When TiV2CrN4 in Cmmm is calculated with MS-B86bl, the density of states within about 0.2 eV of the Fermi energy is 0.659 states/eV per atom, the spin polarization near EF is 43.69 % and the largest atomic spin magnetic moment is 2.497 μB.
When kesterite copper zinc tin sulphide (-2.4% uniaxial strain along [110]) is calculated with SG4, the cell volume per atom is 19.2 Å³/atom. Experimentally, unstrained Cu2ZnSnS4 (I-4) has a volume of 20.02 Å³/atom (293 K, diffraction).
We ran DFT-r2SCAN on titanium(II) selenide in Pnma (-0.8% uniaxial strain along [001]) and found that its lattice constant a is 6.490 Å, its b-axis length is 3.482 Å, its cell parameter along the c axis is 6.188 Å, its density ρ is 6.024 g/cm³, its mean nearest-neighbour (NN) spacing is 2.534 Å and its shortest Se–X distance (X in the first shell) is 2.534 Å. Experiment gives TiSe (Pnma) a = 6.462, b = 3.494, c = 6.222 Å (X-ray diffraction, on the paper's own axes).
When elemental chlorine in C2/m is calculated with rev-vdW-DF2, the relative total energy (P21/c phase taken as zero) is 11.71 meV atom⁻¹.
When BeHgSi2N4 in C222 is calculated with DFT-r2SCAN, the density ρ is 4.368 g/cm³, the mean nearest-neighbour (NN) spacing is 1.703 Å, the lattice constant a is 4.815 Å, the b-axis length is 10.32 Å, the cell parameter along the c axis is 4.924 Å and the mean Si-site bond distance (CN = 2) is 1.603 Å.
We ran DFT-r2SCAN on Rb2MnI6 in Fm-3m (on the lattice of K2MnI6) and found that its mean nearest-neighbour (NN) spacing is 2.998 Å and its mean Rb-site bond distance (CN = 12) is 3.975 Å.
When C2H4O2SSe in Pc (at 3 GPa) is calculated with r2SCAN+D3(BJ), the distance from O to its farthest first-shell neighbor is 1.447 Å and the volume strain εV is -11.80 %.
When Bi2Te3 in Fdd2 is calculated with DFT-PBEsol, the computed direct band gap is 0.436 eV. As measured, Bi2Te3 (R-3m) has a smallest direct gap of 0.18 eV.
We ran DFT-PBEsol on Sr3Fe2O4Cl2 in I4/mmm and found that its ΔEf is -2.16 eV atom⁻¹.
We ran BEEF-vdW on RuW3Ni2Co2Al8 in Fmmm and found that its cell volume per atom is 13.5 Å³/atom.
When SbBSe in R-3m is calculated with MACE-MPA-0 (machine-learned potential) (remark: doubtful: it includes the strain energy of another functional's geometry), the ΔEf is 0.47 eV atom⁻¹.
When ordered CaPbSb0.5P0.5As in P1 is calculated with DFT-PBEsol, the ΔEf is -0.30 eV atom⁻¹.
When FePt6Au in P4/mmm is calculated with WC (remark: doubtful), the density of states within about 0.2 eV of the Fermi energy is 0.899 states/eV per atom and the spin polarization near EF is -12.58 %.
When CuCNS in P63mc (-4.5% uniaxial strain along [11-20]) is calculated with DFT-r2SCAN, the hole effective mass mh* harmonically averaged over directions is 0.860 m_e, the energy difference ΔE with respect to the unstrained lattice is 4.360 meV atom⁻¹ and the σ_uniaxial (tensile > 0) is -1.751 GPa.
When C26H12F6P2S4 in P-1 is calculated with r2SCAN+D3(BJ), the ΔEf is -0.25 eV atom⁻¹.
When Cs2KSnOF5 in I4mm is calculated with DFT-r2SCAN, the C33 is 60.88 GPa, the C44 is 15.82 GPa, the Poisson's ratio (Voigt–Reuss–Hill average) is 0.278, the vL (polycrystal) is 3.650 km s⁻¹, the speed of sound (shear waves, polycrystal) is 2.026 km s⁻¹ and the Debye temperature (elastic) is 249.0 K.
We ran DFT (LDA) on CoPt3Ni4 in Imm2 and found that its density of states within about 0.2 eV of the Fermi energy is 1.495 states/eV per atom, its spin polarization near EF is -47.22 % and its largest atomic spin magnetic moment is 1.744 μB.
We ran DFT-PBEsol on ordered Sn0.1Ge0.1Si0.8 in Imm2 (+2% uniaxial strain along [001]) and found that its cell volume per atom is 21.7 Å³/atom.
We ran DFT (LDA) on K2CdCl4 in C2/m and found that its cell volume per atom is 24.5 Å³/atom.
We ran GFN1-xTB (tight binding) on 4H-carborundum in P63mc (started as P63mc) and found that its cell volume per atom is 11.3 Å³/atom. Measurements on SiC (R3m) find a volume of 10.35 Å³/atom (diffraction).
We ran DFT-r2SCAN on Ni3Te4 in R-3m (at 15 GPa) and found that its volume strain εV is -13.87 %.
When Pr2CoCrO6 in R-3 is calculated with DFT-HSE06 (remark: doubtful), the computed band gap Eg is 3.04 eV.
We ran DFT-PBEsol on IrPt5 in C2/m (at 8 GPa) and found that its cell volume per atom is 14.5 Å³/atom.
We ran DFT-HSE06 on TiRhCoZn in F-43m and found that its cell volume per atom is 12.9 Å³/atom.
When BaHgAsF in P4/nmm is calculated with WC, the cell volume per atom is 21.8 Å³/atom.
We ran PET-OMAD-S (machine-learned potential) on Ta6HgAu in P4/mmm and found that its Voigt–Reuss–Hill shear modulus is 60.42 GPa, its Young's modulus (Voigt–Reuss–Hill average) is 163.6 GPa, its C11 is 232.6 GPa, its C12 is 187.9 GPa, its C13 is 149.9 GPa and its C33 is 241.6 GPa.
We ran r2SCAN-L on Co7Ag in Fmm2 and found that its density of states within about 0.2 eV of the Fermi energy is 0.864 states/eV per atom, its spin polarization near EF is -67.59 % and its largest atomic spin magnetic moment is 1.718 μB.
When Zr2CrAu in P4/mmm is calculated with SCAN, the computed band gap Eg is 0.00 eV.
We ran SCAN on MgIrRhAl in F-43m and found that its cell volume per atom is 13.5 Å³/atom.
When C16H8F6O6S2 in P-1 (at 1 GPa) is calculated with HSE06+D3 (remark: doubtful), the electron effective mass is 2.65 m_e.
When MnPt3 in P4/mmm is calculated with WC (remark: not the ground state; doubtful), the magnetocrystalline anisotropy energy (positive for an easy axis) is 0.675 meV atom⁻¹ and the MAE per unit volume (positive for easy-axis anisotropy) is 7.372 MJ/m³.
When VAu2 in Cmcm (-4.5% uniaxial strain along [100]) is calculated with PBEsol+DMFT, the maximum dynamically screened moment of a d shell in the paramagnetic state is 2.072 μB and the largest instantaneous d-electron local moment is 2.664 μB.